Simulation summary

Ba1 Bi1 Pt2 Sb1 [P21/m] by DFT-r2SCAN -> lattice parameter a 4.907 angstrom, unit-cell parameter b 4.815 angstrom, lattice constant c 10.70 angstrom, ρ 11.28 g/cm³, mean nearest-neighbour (NN) spacing 2.828 angstrom, conventional-cell β 91.59 deg
Ag1 Ce1 Ge1 [P63mc] by DFT-PBEsol -> lattice parameter a 4.498 angstrom, lattice constant c 7.354 angstrom, ρ 8.263 g/cm³, mean nearest-neighbour (NN) spacing 2.773 angstrom, avg. distance from Ag to its 3 NNs 2.617 angstrom [observed: a = 4.544, c = 7.711 Å (diffraction)]
Mg1 Pb2 Se4 Sn1 [C2/m] by DFT-HSE06 -> lattice parameter a 14.05 angstrom, unit-cell parameter b 4.203 angstrom, lattice constant c 7.332 angstrom, ρ 6.808 g/cm³, mean nearest-neighbour (NN) spacing 2.870 angstrom, conventional-cell β 100.3 deg
Mg4Ta2Pd3Pt3 [P4/mmm], 1 + 1 superlattice by DFT-r2SCAN (remark: doubtful: the k-mesh, or the interpolation on it, may be too coarse) -> lattice parameter a 4.149 angstrom, lattice constant c 10.97 angstrom
LiNbO3-type MgTiO3 [R3c] by DFT-r2SCAN -> lattice parameter a 5.067 angstrom, lattice constant c 13.73 angstrom, ρ 3.921 g/cm³, mean nearest-neighbour (NN) spacing 1.895 angstrom, avg. distance from Ti to its 3 NNs 1.858 angstrom [observed: a = 5.077, c = 13.716 Å (LiNbO3-type, quenched from 21 GPa and 1600 °C, measured at ambient pressure, powder X-ray diffraction); MgTiO3 (hexagonal, R-3): density = 4 g/cm³ (approximate)]
YSn [Cmcm] by DFT-r2SCAN -> lattice parameter a 4.495 angstrom, unit-cell parameter b 11.42 angstrom, lattice constant c 4.291 angstrom, ρ 6.259 g/cm³, mean nearest-neighbour (NN) spacing 3.064 angstrom, avg. distance from Sn to its 9 NNs 3.178 angstrom
Co1 Ti4 [I4/m] by DFT-r2SCAN -> lattice parameter a 7.083 angstrom, lattice constant c 3.053 angstrom, ρ 5.430 g/cm³, mean nearest-neighbour (NN) spacing 2.571 angstrom, avg. distance from Co to its 8 NNs 2.571 angstrom
orthorhombic PbO by r2SCAN+rVV10 -> lattice parameter a 5.922 angstrom, unit-cell parameter b 5.503 angstrom, lattice constant c 4.721 angstrom, ρ 9.636 g/cm³, mean nearest-neighbour (NN) spacing 2.233 angstrom, avg. distance from Pb to its 4 NNs 2.359 angstrom [observed: a = 5.893, b = 5.49, c = 4.753 Å (orthorhombic beta, powder, 295 K, Pbcm setting, neutron diffraction, on the paper's own axes), density = 9.641 g/cm³ (massicot (β), X-ray density)]